## HgZnS₂ (Pmn2₁, no. 31)
DFT-LDA results
remark: without LO-TO splitting
maximum zone-center phonon frequency (no LO-TO splitting): 336 cm⁻¹

## SnTiO₃ (P2₁/m, no. 11)
optB88-vdW results
harmonic average of the effective mass of holes over crystal directions: 1.239 mₑ

## Ga4P2AsSb (P3m1), -2% uniaxial strain along [1-100]
SCAN results
calculated band gap: 0.00 eV

## InS (R-3m)
rev-vdW-DF2 results
remark: without LO-TO splitting
maximum zone-center phonon frequency (no LO-TO splitting): 285 cm⁻¹
expt.: InS (Pnnm): highest zone-centre phonon 317.6 cm⁻¹ (single crystal, 300 K, Raman scattering)